Computed values

| Compound | Symmetry | System | Functional | Remark | Result | expt. |
|---|---|---|---|---|---|---|
| (111) Cu3Au-type PtNi3 surface | - | 6.2 Å slab | LDA | - | DOS near EF (about ±0.2 eV) 1.902 states/eV per atom; spin polarization near EF -71.13 %; largest on-site spin moment 0.755 Bohr magnetons | - |
| (0001) alpha-titanium surface | - | 9.3 Å slab | PBE | - | DOS near EF (about ±0.2 eV) 1.736 states/eV per atom | - |
| GaAl5 | C2/m, #12 | - | PBEsol | - | DOS near EF (about ±0.2 eV) 0.404 states/eV per atom | - |
| elemental silver (Ag) | - | (0001) slab, thickness ~7 Å, Cu replacing the outermost Ag atoms | PBE | doubtful | DOS near EF (about ±0.2 eV) 0.365 states/eV per atom | - |
| (110) InGaSe2 surface | P4/mmm, #123 | 5.8 Å slab | PBE | - | DOS near EF (about ±0.2 eV) 0.403 states/eV per atom | - |
| PtNiSi2 | - | (010) slab, film thickness ~12 Å, plane indexed on the ordered lattice | PBE | - | DOS near EF (about ±0.2 eV) 0.506 states/eV per atom | - |
| (010) PtPd3Ni2Si3 surface | Amm2, #38 | 21.2 Å slab | PBE | - | DOS near EF (about ±0.2 eV) 0.266 states/eV per atom | - |
| KNi2Se2 | I4/mmm, #139 | - | rSCAN | - | DOS near EF (about ±0.2 eV) 1.042 states/eV per atom | - |
| (11-20) Hf2CN surface | R-3m, #166 | 8.0 Å slab | PBEsol | - | DOS near EF (about ±0.2 eV) 0.265 states/eV per atom | - |
| SrAl4 | - | (100) slab, thickness ≈ 9 Å | PBE+D4 | doubtful | DOS near EF (about ±0.2 eV) 0.406 states/eV per atom | - |
| (001) γ-lithium iron(III) oxide surface | - | 8.4 Å slab | PBE | not the ground state | DOS near EF (about ±0.2 eV) 0.463 states/eV per atom; spin polarization near EF -37.23 %; largest on-site spin moment 3.556 Bohr magnetons | - |
| niobium metal (Nb) | - | (110) slab, thickness ~12 Å, Ta replacing the outermost Nb atoms | PBE | - | DOS near EF (about ±0.2 eV) 1.570 states/eV per atom | - |
| omega-phase zirconium | - | - | r2SCAN | - | DOS near EF (about ±0.2 eV) 0.872 states/eV per atom; average Fermi velocity 3.461 10⁵ m/s | - |
| rock-salt tantalum monocarbide | Fm-3m, #225 | - | PBE | - | DOS near EF (about ±0.2 eV) 0.316 states/eV per atom; average Fermi velocity 9.647 10⁵ m/s | - |
| (11-20) hexagonal molybdenum phosphide surface | - | 4.9 Å slab | RPBE | - | DOS near EF (about ±0.2 eV) 0.403 states/eV per atom | - |
| (110) CuZnSn surface | Fmmm, #69 | 6.8 Å slab | PBE | - | DOS near EF (about ±0.2 eV) 0.264 states/eV per atom | - |
| (010) NiCu5 surface | C2/m, #12 | 15.1 Å slab | PBE | - | DOS near EF (about ±0.2 eV) 0.454 states/eV per atom | - |
| ZrTi2SnTe8 | P2/m, #10 | 2D sheet, 1L | PBE+D3(BJ) | - | DOS near EF (about ±0.2 eV) 0.428 states/eV per atom | - |
| CoTi | - | (110) slab, thickness ~8 Å, Mn replacing the outermost Ti atoms | LDA | - | DOS near EF (about ±0.2 eV) 0.762 states/eV per atom; spin polarization near EF -7.95 %; largest on-site spin moment 3.336 Bohr magnetons | - |
| CaMnSi | P4/nmm, #129 | - | LDA | - | DOS near EF (about ±0.2 eV) 0.763 states/eV per atom; spin polarization near EF 2.46 %; largest on-site spin moment 1.850 Bohr magnetons | ordered moment = 2.84 μB (powder, for Mn, neutron diffraction) |
| TiMo3C2N2 | P-3m1 | (11-20) surface, 4.3 Å film | r2SCAN | - | DOS near EF (about ±0.2 eV) 0.592 states/eV per atom | - |
| Zr2Fe | I4/mcm | (101) surface, 8.3 Å film | PBEsol | - | DOS near EF (about ±0.2 eV) 1.260 states/eV per atom | - |
| 1T-titanium diselenide | P-3m1, #164 | 2D sheet, 3-layer stack | PBEsol | - | DOS near EF (about ±0.2 eV) 0.303 states/eV per atom | - |
| TiNbGe2 | Cmmm, #65 | - | r2SCAN | - | DOS near EF (about ±0.2 eV) 0.466 states/eV per atom; average Fermi velocity 4.458 10⁵ m/s | - |